Computed values

We ran r2SCAN on CsCrCoP2 (space group #119) (remark: the magnetic order is undecided) and found that its total magnetic moment per atom is 0.00 μB per atom.
When MoNi (space group #51) is calculated with r2SCAN, the formation enthalpy is 0.01 eV per atom.
When Ba2LaRuO6 (space group #4) is calculated with r2SCAN, the V/N is 16.0 Å^3/atom. Measurements on Ba2LaRuO6 (P-1) find a volume of 15.59 Å³/atom (diffraction).
When Ca3As4 (space group #72) is calculated with G0W0 from r2SCAN, the smallest vertical quasi-particle gap at the G₀W₀ level with an r²SCAN reference is 0.83 eV and the G₀W₀/r²SCAN gap difference E_g(direct) − E_g(fundamental) is 0.13 eV.